According to GGA-PBE, β-Si3N4 (+0.75% (0001) biaxial strain) has a calculated band gap of 4.4 eV. Experiment gives unstrained Si3N4 (amorphous) a band gap of 5.0 eV (298 K). At the HSE level, a 2D sheet of WMo2S6 (biaxially strained in plane by +3.6%) shows a calculated band gap of 1.3 eV. According to optB86b-vdW, a 2D sheet of BiSbSe2Te (biaxially strained in plane by +2%) has a calculated band gap of 0.7 eV. According to GGA-PBEsol, LiAg2Bi in No. 225 has a calculated band gap of 0.0 eV. At the HSE level, a 2D sheet of Hf2TiS3Se3 (biaxially strained in plane by +2%) shows a calculated band gap of 1.4 eV. At the HSE06@PBE level, ordered MgGa0.5Al1.5O4 in No. 12 (-1.6% (100) biaxial strain) shows a calculated band gap of 5.7 eV. According to GW (G0W0@PBE), cubic CdSe in No. 216 has a calculated band gap of 1.1 eV. Measurements on CdSe (F-43m) find a band gap of 1.7 eV (sphalerite, 300 K, direct). According to rev-vdW-DF2, MgPbO2 in No. 129 has a calculated band gap of 1.8 eV. At the GGA-PBEsol level, Ca2MgH4P2O10 in No. 2 (-2% (001) biaxial strain) shows a calculated band gap of 5.7 eV. At the PBE+SOC level, HfSTe in No. 216 shows a calculated band gap of 0.0 eV. According to GW (G0W0@PBE), Hf2ZrS6 in No. 148 (+1% (0001) biaxial strain) has a calculated band gap of 1.6 eV. According to GGA-PBE, InScAl2N4 in P3m1 (at 9 GPa) has a calculated band gap of 1.7 eV. At the SCAN level, ordered Sn0.125Si0.875 in No. 8 shows a calculated band gap of 0.4 eV. According to LDA, Zr3SiO8 in No. 123 (under 4.5 GPa pressure) has a calculated band gap of 0.8 eV. At the GFN1-xTB (tight binding) level, a 2D sheet of NbSSe (biaxially strained in plane by -3%) shows a calculated band gap of 0.0 eV. According to LDA, ScGe2SbSe5 in No. 156 (-3% uniaxial deformation along [1-100]) has a calculated band gap of 0.1 eV. According to HSE06@PBE, a 2D sheet of Hf2SnS3Se3 (biaxially strained in plane by +1.5%) has a calculated band gap of 1.4 eV. At the r²SCAN level, rock-salt BeS shows a calculated band gap of 1.3 eV. In experiments on BeS (F-43m), the band gap is 5.5 eV. At the rVV10 level, YScIn2N4 in No. 166 shows a calculated band gap of 1.9 eV. According to vdW-DF-cx, ReMoO6 in No. 123 (under 7.5 GPa pressure) has a calculated band gap of 0.0 eV. At the r2SCAN+rVV10 level, ordered MoS1.5Se0.5 in No. 6 shows a calculated band gap of 0.8 eV. In experiments on MoS1.5Se0.5 (alloy, P63/mmc), the optical gap is 1.79 eV (1 layer, photoluminescence). According to GW (G0W0@LDA), NaSbO2 in P4mm (+2% biaxial strain in the (110) plane, other dimensions held) has a calculated band gap of 2.1 eV. According to GGA-PBE, Ba3Ti2SnO9 in No. 35 has a calculated band gap of 2.4 eV. According to GGA-PBE, powellite (CaMoO4) (-0.5% (001) biaxial strain) has a calculated band gap of 3.3 eV. In the lab, unstrained CaMoO4 (tetragonal scheelite, I41/a) shows a band gap of 3.79 eV (powder, UV-vis diffuse reflectance). At the BLYP level, PdNi3GeSi3 in Pm shows a calculated band gap of 0.0 eV. According to HSE, PbSnCl6 in No. 51 has a calculated band gap of 0.0 eV. According to GFN1-xTB (tight binding), WMo2ReSe8 in Pmm2 (+2% biaxial strain in the (010) plane, other dimensions held) (remark: doubtful: it relaxed to a cell whose proportions differ from the given one's by over 8%) has a calculated band gap of 0.0 eV. According to MS2, ordered AgAl0.5Ga0.5Se2 in No. 82 has a calculated band gap of 1.1 eV. At the HSE06@PBE level, ordered Hf0.25Zr0.75O2 in No. 115 shows a calculated band gap of 6.2 eV. According to GW (G0W0@PBE), 4H-ZnS has a calculated band gap of 3.1 eV. In the lab, ZnS (P63mc) shows a band gap of 3.85 eV (4H). According to revPBE, YBiIn2O6 in No. 164 has a calculated band gap of 1.4 eV. According to GGA-PBE, Ge2Ga2Se5 in No. 164 has a calculated band gap of 0.0 eV.